First-principles data

We ran PBEsol on Al1 B2 In1 Sb4 [Cm] and found that its lattice constant a is 14.01 Å, its lattice constant b is 4.036 Å, its lattice constant c is 7.027 Å, its density is 5.513 g/cm³, its mean distance to the nearest neighbour is 2.404 Å and its β of the conventional cell is 99.62 °.
When Nb3 P4 Ta1 [P1] (Cm ordered phase) is calculated with PBEsol, the lattice constant a is 4.686 Å, the lattice constant b is 4.686 Å, the lattice constant c is 6.128 Å, the density is 7.791 g/cm³ and the mean distance to the nearest neighbour is 2.517 Å.
In experiments on Li2H2SeO5 (P21), a = 5.58, b = 5.028, c = 8.452 Å (diffraction, on the paper's own axes). In experiments on unstrained Li2H2SeO5 (P21), the density is 2.56 g/cm³ (298 K). We ran PBEsol on Li2H2SeO5 [P21] (-0.8% uniaxial strain along [001]) and found that its lattice constant a is 5.635 Å, its lattice constant b is 4.948 Å, its lattice constant c is 8.381 Å, its density is 2.595 g/cm³, its mean distance to the nearest neighbour is 1.514 Å and its shortest distance from H to its first shell of neighbours is 0.992 Å.
We ran r2SCAN on Cd1 Se3 Te4 Zn6 [R3m] and found that its lattice constant a is 4.228 Å, its lattice constant c is 72.86 Å, its density is 5.529 g/cm³, its mean distance to the nearest neighbour is 2.552 Å, its shortest distance from Te to its first shell of neighbours is 2.613 Å and its longest distance from Te to its first shell of neighbours is 2.799 Å.
When Ca1 Cr4 Fe3 O12 [Im-3] is calculated with PBE+U, the lattice constant a is 7.474 Å.
When Mo3 S5 Se3 Ta1 [Pm] is calculated with PBE+D3(BJ), the lattice constant a is 5.606 Å, the lattice constant b is 3.237 Å, the lattice constant c is 12.24 Å, the density is 6.474 g/cm³, the mean distance to the nearest neighbour is 2.441 Å and the β of the conventional cell is 90.52 °.
We ran PBEsol on Sr2ScBiO6 [P4/mmm] and found that its lattice constant a is 4.131 Å, its lattice constant c is 8.225 Å, its density is 6.212 g/cm³ and its mean distance to the nearest neighbour is 2.186 Å.
When C1 Hf1 N5 V5 [P3m1] is calculated with r2SCAN, the lattice constant a is 2.848 Å, the lattice constant c is 15.90 Å, the density is 7.661 g/cm³, the mean distance to the nearest neighbour is 2.092 Å, the shortest distance from V to its first shell of neighbours is 2.065 Å and the longest distance from V to its first shell of neighbours is 2.102 Å.
We ran PBEsol on Cs1 O12 Rb1 W4 [F-43m] and found that its lattice constant a is 10.33 Å, its density is 6.908 g/cm³ and its mean distance to the nearest neighbour is 2.076 Å.
When Hf1 N6 Ti5 [C2/m] (-1.6% uniaxial strain parallel to [100]) is calculated with PBEsol, the lattice constant a is 9.382 Å, the lattice constant b is 4.279 Å, the lattice constant c is 6.060 Å, the density is 7.214 g/cm³, the mean distance to the nearest neighbour is 2.083 Å and the shortest distance from N to its first shell of neighbours is 2.061 Å.
Experimentally, TaC (Fm-3m) at ambient pressure has a density of 14.48 g/cm³ (theoretical density). Experimentally, TaC (rock salt, Fm-3m) at ambient pressure has a = 4.456 Å (300 K, powder XRD). When rocksalt TaC [Fm-3m] (external pressure of 10 GPa) is calculated with PBE, the lattice constant a is 4.432 Å, the density is 14.73 g/cm³, the mean distance to the nearest neighbour is 2.216 Å, the shortest distance from C to its first shell of neighbours is 2.216 Å, the longest distance from C to its first shell of neighbours is 2.216 Å and the change in volume is -2.870 %.
We ran PBEsol on Sn3Si7 [R3m] (-3% biaxial strain in the (0001) plane) and found that its lattice constant a is 3.954 Å, its lattice constant c is 50.83 Å, its density is 4.000 g/cm³, its mean distance to the nearest neighbour is 2.394 Å, its shortest distance from Si to its first shell of neighbours is 2.315 Å and its longest distance from Si to its first shell of neighbours is 2.590 Å.
When O4 Ti1 V1 [I-4m2] is calculated with PBE, the lattice constant a is 3.770 Å, the lattice constant c is 9.563 Å, the density is 3.978 g/cm³, the mean distance to the nearest neighbour is 1.928 Å, the shortest distance from Ti to its first shell of neighbours is 1.935 Å and the longest distance from Ti to its first shell of neighbours is 2.023 Å.
In the lab, unstrained SiC (15R, R3m) shows a = 3.07 Å (298 K) and a density of 3.21 g/cm³. When 15R-SiC [R3m] (-0.5% biaxial strain in the (0001) plane) is calculated with r2SCAN, the lattice constant a is 3.063 Å, the lattice constant c is 37.81 Å, the density is 3.252 g/cm³, the mean distance to the nearest neighbour is 1.877 Å, the shortest distance from C to its first shell of neighbours is 1.876 Å and the longest distance from C to its first shell of neighbours is 1.893 Å.
Measurements on unstrained In2 Te4 Zn1 (defect chalcopyrite, I-4) find a = 6.122, c = 12.24 Å (298 K) and a density of 5.83 g/cm³. When In2 Te4 Zn1 [I-4] (+0.8% biaxial strain parallel to (001)) is calculated with PBE, the lattice constant a is 6.299 Å, the lattice constant c is 12.52 Å, the density is 5.383 g/cm³, the mean distance to the nearest neighbour is 2.747 Å, the shortest distance from Te to its first shell of neighbours is 2.704 Å and the longest distance from Te to its first shell of neighbours is 2.854 Å.
When SnSi3C2Ge2 [Pmm2] (-2.4% biaxial strain in the (100) plane) is calculated with PBEsol, the lattice constant a is 3.862 Å, the lattice constant b is 6.298 Å, the lattice constant c is 5.218 Å, the density is 4.870 g/cm³, the mean distance to the nearest neighbour is 2.062 Å and the shortest distance from C to its first shell of neighbours is 1.875 Å.
Experiment gives unstrained H1 Li1 O1 (P4/nmm) a density of 1430 kg/m³. When H1 Li1 O1 [R3m] (-4.5% uniaxial strain parallel to [0001]) is calculated with PBEsol, the lattice constant a is 3.429 Å, the lattice constant c is 6.430 Å, the density is 1.823 g/cm³, the mean distance to the nearest neighbour is 1.287 Å and the mean transverse strain is 0.719 %.
We ran PBE+U on O6 V3 Zn1 [Cmmm] and found that its lattice constant a is 7.351 Å, its lattice constant b is 10.07 Å and its lattice constant c is 3.022 Å.
When Fe5Co2Ni3 [P2/m] is calculated with PBEsol, the lattice constant a is 6.080 Å, the lattice constant b is 2.481 Å, the lattice constant c is 7.402 Å, the density is 8.835 g/cm³, the mean distance to the nearest neighbour is 2.470 Å and the β of the conventional cell is 105.3 °.
Experiment gives Al4 Ba1 (I4/mmm) at ambient pressure a density of 3.54 g/cm³ (X-ray density). Experiment gives Al4 Ba1 (body-centred tetragonal, I4/mmm) at ambient pressure a = 4.54, c = 11.16 Å. We ran PBEsol on Al4 Ba1 [I4/mmm] (external pressure of 2 GPa) and found that its lattice constant a is 4.468 Å, its lattice constant c is 11.15 Å, its density is 3.657 g/cm³, its mean distance to the nearest neighbour is 2.807 Å, its shortest distance from Al to its first shell of neighbours is 2.630 Å and its longest distance from Al to its first shell of neighbours is 2.676 Å.
When Nb1 O10 Ta3 [Pm] (+1% biaxial strain parallel to (001)) is calculated with PBEsol, the lattice constant a is 3.918 Å, the lattice constant b is 3.878 Å, the lattice constant c is 12.87 Å, the density is 6.757 g/cm³, the mean distance to the nearest neighbour is 1.897 Å and the shortest distance from Ta to its first shell of neighbours is 1.859 Å.
We ran PBE on Mo1 O6 W1 [Pmm2] (-1.2% biaxial strain parallel to (001)) and found that its lattice constant a is 3.745 Å, its lattice constant b is 7.444 Å, its lattice constant c is 4.109 Å, its density is 5.447 g/cm³, its mean distance to the nearest neighbour is 1.813 Å and its shortest distance from W to its first shell of neighbours is 1.754 Å.
We ran PBEsol on Co1 Mn1 Ni6 [P4/mmm] (-0.8% biaxial strain parallel to (001)) and found that its lattice constant a is 3.459 Å, its lattice constant c is 7.065 Å, its density is 9.157 g/cm³, its mean distance to the nearest neighbour is 2.444 Å, its shortest distance from Co to its first shell of neighbours is 2.444 Å and its longest distance from Co to its first shell of neighbours is 2.446 Å.
When BaSrCa2Ti4O12 [I4/mmm] is calculated with PBE, the lattice constant a is 5.562 Å, the lattice constant c is 15.71 Å, the density is 4.705 g/cm³, the mean distance to the nearest neighbour is 2.108 Å, the shortest distance from Ti to its first shell of neighbours is 1.919 Å and the longest distance from Ti to its first shell of neighbours is 2.008 Å.